Calculated properties

orthorhombic YGe (Pnma) was studied in anisotropic Eliashberg theory in PBEsol, where its Tc obtained by solving the anisotropic Eliashberg equations equals 0.0 K. Within PBEsol, tetragonal MgRuGe (I4mm) is found to have a phonon contribution to the resistivity at T = 300 K along the best-conducting axis of 29.19 uOhm cm, a resistivity anisotropy ρ_max/ρ_min of 1.68, a phonon-limited electrical resistivity at 77 K from the Ziman formula of 6.47 uOhm cm, a temperature coefficient of the phonon-limited resistivity at 300 K of 0.36 % per K, a Drude transport lifetime τtr at T = 300 K of 37.6 fs and a plasma frequency (PBEsol) of 1.80 eV. Within HSE06, RbMgHF2 (P63/mmc) is found to have a calculated energy gap of 5.87 eV. NaLuOsH6 (F-43m) was studied in HSE06, where its calculated direct band gap equals 4.26 eV. Within HSE06, delafossite AgScO2 (R-3m) is found to have an εs of 11.4. tetragonal LaIrGa (I41md) was studied in PBEsol, where its logarithmic average phonon frequency ω_log equals 7.6 meV, its London penetration depth λL in the clean limit equals 84 nm, its superconducting coherence length in the clean limit equals 89 nm, its superconducting gap variation over the Fermi surface equals 44 % and its λ⟨ω²⟩ equals 78 meV². Within r2SCAN+rVV10, monoclinic aluminum tantalate (C2/m) is found to have an atomic volume of 11.7 A^3/atom. When AlTaO4 (C2/m) is measured, the volume is 11.73 Å³/atom (diffraction). Within r2SCAN, orthorhombic KSc2F7 (Cmmm) is found to have an εs of 9.1. monoclinic K3CuMo2O8 (C2) was studied in r2SCAN, where its D_calc equals 3.50 g/cm³, its E_hull (compound itself excluded from the hull) equals 49 meV per atom and its cohesive energy per atom equals 4.91 eV atom⁻¹. TaNb2O3 (P4/mmm) was studied in r2SCAN, where its current spin polarisation (positive for majority spin) equals 0.0 %, its minimum plasma frequency over all directions equals 5.19 eV, its plasma frequency maximized over polarization directions equals 5.47 eV, its resistivity scaling figure of merit ρ0 × λ equals 11.9 10⁻¹⁶ Ω m², its ρλ along the best axis equals 11.4 10⁻¹⁶ Ω m² and its (ρλ)_max (worst axis) equals 12.2 10⁻¹⁶ Ω m². Within r2SCAN, PdPt3S4 (P42/m) is found to have a D_calc of 9.92 g/cm³, an E_hull (compound itself excluded from the hull) of 23 meV per atom and a cohesive energy per atom of 4.62 eV atom⁻¹. tetragonal TlScTe2 (I4/mcm) was studied in HSE06, where its calculated energy gap equals 1.77 eV. monoclinic LiSbO2 (C2/c) was studied in HSE06, where its calculated direct band gap equals 2.36 eV. orthorhombic CsAgZrTe3 (Cmcm) was studied in r2SCAN, where its magnetic moment per atom equals 0.00 μB per atom. rhombohedral InSiTe3 (R-3) was studied in LAK, where its calculated Eg,dir − Eg (LAK) equals 0.02 eV. Within HSE06, TaI2Cl2 (Immm) is found to have a calculated energy gap of 2.03 eV. Within r2SCAN+rVV10, from the optical spectrum, rhombohedral AcGaO (R-3m) is found to have a Drude plasma frequency of 2.48 eV. tetragonal CsKLiGaF6 (P4/nmm) was studied in r2SCAN (remark: without LO-TO splitting), where its highest phonon wavenumber at q = 0 (without LO–TO splitting) equals 536 cm-1. cubic sodium peroxide (Pa-3) was studied in r2SCAN+rVV10 (remark: without LO-TO splitting), where its highest phonon wavenumber at q = 0 (without LO–TO splitting) equals 892 cm-1. In the lab, Na2O2 (P-62m) shows a highest zone-centre phonon of 794 cm⁻¹ (powder, Raman). cubic LuRh3 (Pm-3m) (wavelength: 633, thickness: 10) was studied in PBEsol, from the optical spectrum, where its Drude plasma frequency equals 5.82 eV. Within anisotropic Eliashberg theory in PBEsol, orthorhombic Sr2GaGe (Amm2) is found to have a Tc obtained by solving the anisotropic Eliashberg equations of 0.0 K. Within r2SCAN, orthorhombic RbTaO2(OH)2 (Ama2) is found to have a D_calc of 6.12 g/cm³, an E_hull (compound itself excluded from the hull) of 4 meV per atom and a cohesive energy per atom of 5.27 eV atom⁻¹. Within HSE06, tetragonal RaPbBr4 (P4/mmm) is found to have a calculated energy gap of 3.50 eV. SnSbSe2Cl (R3m) was studied in r2SCAN+rVV10 with independent particles and HSE06's gap, at long wavelengths, where its Δn(ω→0) in the IPA equals 0.382 and its index of refraction n(λ → ∞) at the independent-particle level equals 3.80.